Computed values

Q: What does r²SCAN give for Th4CuAl7 (space group R-3m, no. 166)?
A: The E_form is -0.41 eV per atom.

Q: What does our DFT code (r2SCAN) give for a doped diamond (C) sample (dopant B, dopant density 10^19.65/cm³, growth temp. 1700 °C)?
A: The log₁₀ of the hole density in cm⁻³ is 18.76, the acceptor level EA is 0.244 eV and the supersaturation Δμ is -0.573 eV.

Q: What does r2SCAN+rVV10 give for BeAl2Se4 (space group I-4, no. 82)?
A: The theoretical density is 4.07 g/cm3, the formation energy with respect to competing phases is -5 meV per atom and the cohesive energy (E_coh) is 4.16 eV per atom.

Task: estimate the r2SCAN+rVV10 result for the PbCdI3 (2-1-11) surface (space group P-31m, no. 162) (remark: perhaps lowered by a distortion).
Answer: surface energy σ 0.17 J m⁻²

As measured, Hf (P63/mmc) has a volume of 22.38 Å³/atom (diffraction).
Q: What does r²SCAN give for Hf (space group P6/mmm)?
A: The volume per atom is 22.1 Å³ per atom.

Task: estimate the r2SCAN+rVV10 result for Sb2Se2S (space group R-3m, no. 166).
Answer: E_form -0.28 eV per atom

Task: estimate the r²SCAN result for RhPdIn2 (space group Fm-3m).
Answer: theoretical density 10.76 g/cm3, formation energy with respect to competing phases 31 meV per atom, cohesive energy (E_coh) 4.10 eV per atom and electronic density of states at the Fermi level N(EF) 0.49 per eV per atom

Task: estimate the VASP (PBEsol with hybrid band edges) result for GaSb grown in a hydrogen ambient (10^−0.5 bar, 700 °C, anion share 0.9) with Be at a doping level of 10^19.75 cm⁻³ and given a post-growth anneal at 550 °C (remark: in holes, at the solubility limit).
Answer: log10 doping limit (cm⁻³) 20.09

Q: What does our DFT code (PBE-D4) give for the beryllium ZIF whose ligands have Cl, F and F at positions 2, 4 and 5, respectively?
A: The ε_static is 2.26, the theoretical density is 1.47 g/cm3 and the diameter of the largest included sphere (Di) is 8.76 Å.

As measured, BaHgO2 (P6322) has a volume of 20.59 Å³/atom (diffraction).
Task: estimate the r²SCAN result for BaHgO2 (space group R-3m).
Answer: volume per atom 23.8 Å³ per atom

Q: What does r²SCAN give for Sr2Pt2BBr2 (space group I4/mmm, no. 139)?
A: The magnetic moment is 0.00 μB/atom.

When SiO2 (amorphous) is measured, the ionisation energy is 9.4 eV.
Q: What does r2SCAN+rVV10 give for the alpha-cristobalite SiO2 (1 0 1) surface?
A: The IP is 8.02 eV.

Q: What does r2SCAN+rVV10 give for the Ta2SiB2 (0 0 1) surface (space group Pmmn, no. 59)?
A: The E_vac − EF is 4.46 eV.

Q: What does r²SCAN give for MgZnSnO4 (space group Imma)?
A: The magnetic moment is 0.00 μB/atom.

Q: What does VASP (PBEsol with hybrid band edges) give for GaAs (dopant: Be, doping density: 10^19.83/cm³, growth: 875 °C at anion share 0.6)?
A: The log₁₀ of the hole density in cm⁻³ is 19.83, the acceptor level EA is 0.0202 eV, the log10 dopant solubility [cm^-3] is 20.33 and the supersaturation Δμ is -0.193 eV.

Q: What does our DFT code (PBE) give for the Rh-on-Ru(0001) slab (strain −0.5%, temperature 245 °C)?
A: The d-band centre position Ed is -2.13 eV, the minimum exchange energy with the second layer is 0.34 eV, the E_ads(CO) is -1.63 eV, the C–O stretch frequency of on-top CO is 2027 1/cm and the CO surface coverage is 0.67 ML.

Task: estimate the r²SCAN result for Li3MgH5 (space group P4/mbm, no. 127).
Answer: volume per atom 9.9 Å³ per atom

Task: estimate the VASP (PBEsol, Makov-Payne) result for 4-fold coordinated vacancy with a neighboring Al atom in HfO2 at a relative chemical potential Δμ(O) of −2 eV.
Answer: thermal ionization energy of the first trapped electron 1.10 eV, structural relaxation energy associated with the first electron 1.21 eV and photoionization energy of the first trapped electron 2.31 eV

Q: What does r2SCAN+D4 give for PaTe2 (space group P-3m1)?
A: The volume per atom is 38.2 Å³ per atom.

Task: estimate the r²SCAN result for Cs3Hg2F7 (space group I4/mmm).
Answer: theoretical density 6.14 g/cm3, formation energy with respect to competing phases 0 meV per atom and cohesive energy (E_coh) 3.07 eV per atom

Experimentally, TiPt3 (P-3m1) has a volume of 14.61 Å³/atom (diffraction).
Q: What does PBE give for TiPt3 (space group Pmmn, no. 59)?
A: The volume per atom is 15.4 Å³ per atom.

Q: What does r2SCAN, of the electrons alone, at long wavelengths give for Pb6BeI14 (space group R3, no. 146)?
A: The refractive index is 2.270 and the Δn is 0.251.

Task: estimate the PBE result for the BaSb2 (1 1 1) surface (space group Cmcm, no. 63).
Answer: E_vac − EF 3.47 eV

Q: What does r2SCAN+rVV10 give for the CsCu3O2 (0001) surface (space group P-3m1, no. 164)?
A: The IP is 2.14 eV.

Task: estimate the r²SCAN result for KClF6 (space group R-3m, no. 166).
Answer: theoretical density 2.73 g/cm3, formation energy with respect to competing phases -36 meV per atom and cohesive energy (E_coh) 2.19 eV per atom

Task: estimate the r2SCAN+rVV10 result for TlInCl4 (space group I-42m, no. 121).
Answer: volume per atom 32.1 Å³ per atom

Q: What does r²SCAN give for K2GeTeO6 (space group R3, no. 146)?
A: The magnetic moment is 0.00 μB/atom.

Task: estimate the HSE06 result for ordered Ba0.5Sr0.5H2 (space group Pmc21, no. 26).
Answer: computed minimum direct band gap 4.52 eV

Q: What does r²SCAN give for Y3ScO6 (space group Ia-3)?
A: The volume per atom is 14.2 Å³ per atom.

Q: What does r²SCAN give for the Ac2NiCu (2 1 1) surface (space group Fm-3m, no. 225) (without spin polarization)?
A: The surface energy σ is 0.68 J m⁻².

Task: estimate the r2SCAN+rVV10 result for ZrPdAu (space group I4mm, no. 107).
Answer: theoretical density 12.32 g/cm3, formation energy with respect to competing phases -30 meV per atom, cohesive energy (E_coh) 5.51 eV per atom and electronic density of states at the Fermi level N(EF) 0.38 per eV per atom

Task: estimate the r2SCAN+rVV10 result for Cs3Rh4Zn2As6 (space group I4/mmm).
Answer: E_form -0.64 eV per atom